Computed values

compound	symmetry	case	method	remark	result	expt.
half-Heusler RhTiSb	-	-	DFT (r2SCAN)	-	lattice constant a 6.105 Å	a = 6.088 Å (MgAgAs type)
theta-tantalum nitride	No. 187	-	optB86b-vdW	-	volume 10.8 Å³/atom	volume = 10.78 Å³/atom (diffraction)
In2S2Se	R-3m	-	rVV10	-	formation energy -0.57 eV/atom	-
InGa5Te3Se3	Cm	sheet, 2 layers	MS-PBEl	doubtful	electron affinity 3.49 eV	-
stannite ZnCu₂GeTe₄	-	substitutional Ni impurity at the Ge site (NiGe), 1 in 4	PBEsol+DMFT	-	largest lasting moment of a d shell in the paramagnet 0.248 μB; largest instantaneous moment of a d shell 0.979 μB	-
NbTl₃S₄	No. 217	-	HISS	-	theoretical widest gap near the Fermi level 3.401 eV; theoretical gap between filled and empty levels 3.401 eV	band gap = 2.58 eV
Al₄ZnCu₃La₂	No. 115	neutral Al monovacancy (VAl) (site 2 of 3), 30-atom cell	hybrid DFT (HSE06)	-	density of states within about 0.4 eV of the Fermi level 0.476 states/eV per atom	-
La2IrIn8	P4/mmm	neutral In-on-La antisite, 33-atom cell	SOGGA	-	density of states within about 0.4 eV of the Fermi level 0.439 states/eV per atom	-
C40 molybdenum disilicide	-	substitutional Sc impurity at the Mo site (ScMo), 1 in 9	DFT (r2SCAN)	-	lattice constant a 4.647 Å; lattice constant c 6.531 Å; mean distance from the doped site to its 10 nearest neighbours 2.659 Å; change in volume per atom 1.944 %	-
Ta₂SrBa₃O₉	No. 164	substitutional C impurity at the O site (CO) (6-fold site), 3.7% C	MGGAC	-	net spin moment of the cell 2.005 μB	-
Ti₂LaB₂	No. 69	-	DFT-PBEsol	-	density of states within about 0.4 eV of the Fermi level 0.798 states/eV per atom	-
SnAg₅Se₆	No. 12	(010) face, 5.8 Å film	DFT (LDA)	-	density of states within about 0.2 eV of the Fermi level 0.506 states/eV per atom	-
Ge₄Si₃	No. 8	neutral Li interstitial defect (Liᵢ), 42-atom cell, Ge-rich	DFT-PBEsol	-	formation energy 0.19 eV	-
NaBiF₆ (sodium hexafluorobismuthate)	No. 148	neutral F monovacancy (VF), 32-atom cell	DFT (r2SCAN)	-	mean outward shift of the defect site's first shell of neighbours -0.133 Å; largest shift of a host atom 0.368 Å	-
MgB₂S₄	No. 87	neutral Mg monovacancy (VMg), 56-atom cell	r2SCAN+D3(BJ)-ATM	doubtful	net spin moment of the cell 0.500 μB; largest spin moment on one atom 0.056 μB	-
Ni₇Co₄Fe	No. 2	(001) face, 12.0 Å film	DFT-PBEsol	-	net magnetic moment 1.16 μB/atom	-
Os₂LaB₂	No. 70	substitutional P impurity at the B site (PB), 1 in 12	rev-vdW-DF2	-	density of states within about 0.4 eV of the Fermi level 0.385 states/eV per atom	-
ordered Mg₀.₄Cd₀.₄Hg₀.₂Te	No. 44	(100) face, 6.9 Å film	MS0	-	theoretical band gap 2.00 eV	-
NaAgV2O4F4	P2/c	Zn substituting for Ag, 1 in 4	r2SCAN+rVV10	-	theoretical widest gap near the Fermi level 1.355 eV; theoretical gap between filled and empty levels 0.041 eV	-
ordered Zr₀.₅Ti₀.₅GeO₄	No. 82	-	MACE-MPA-0 (machine-learned potential)	-	volume 10.3 Å³/atom	-
ordered Zn₀.₂₅Cd₀.₇₅Se₂	No. 148	-	MACE-MPA-0 (machine-learned potential)	-	transverse speed of sound in a polycrystal 1.752 km/s; elastic Debye temperature 201.1 K	-
Ru₆ScP₄	No. 187	neutral Ru monovacancy (VRu) (4-fold site), 33-atom cell	DFT (r2SCAN)	-	density of states within about 0.4 eV of the Fermi level 0.476 states/eV per atom	-
Ir₂SrP₂	No. 145	-	DFT (r2SCAN)	-	lattice constant a 6.730 Å; lattice constant c 7.108 Å	-
YZr4Ru5	P4/mmm	(110) surface, 4.6 Å film	DFT (r2SCAN)	-	work function 3.95 eV	-
ordered Cd₀.₄Hg₀.₆Se₀.₄S₀.₆	No. 8	-	sX-LDA	-	theoretical band gap 0.22 eV	-
Cu₇Ag	No. 69	substitutional Au impurity at the Ag site (AuAg), 1 in 4	DFT-PBEsol	-	substitution energy -0.47 eV	-
La2Cu4Ga3Sn	P-4m2	neutral Sn-on-Ga antisite (4-fold site), 30-atom cell, from the pure elements	DFT (r2SCAN)	-	formation energy 0.15 eV	-
Al₅GaP₆	No. 115	neutral antisite Ga on the Al sublattice (GaAl) (site 3 of 3), 48-atom cell, from the pure elements	SevenNet-l3i5 (machine-learned potential)	-	formation energy 0.43 eV	-
RuAl12	Im-3	-	DFT (r2SCAN)	-	lattice constant a 7.464 Å	-
MnF2	Pbcn	neutral Mn vacancy, 24-atom cell	DFT-PBEsol	-	net spin moment of the cell 3 μB; largest spin moment on one atom 4.252 μB	-
CdMg₅S₆	No. 12	(010) face, 5.5 Å film	DFT (LDA)	-	electron affinity 4.43 eV	-
ScSbO4	P21/c	-	DFT-PBEsol	-	hole mass (harmonic mean over directions) 1.824 m_e; shear modulus (Hill average) 95.23 GPa; Young's modulus (Hill average) 243.7 GPa; Poisson's ratio (Hill average) 0.280; longitudinal speed of sound in a polycrystal 7.598 km/s	-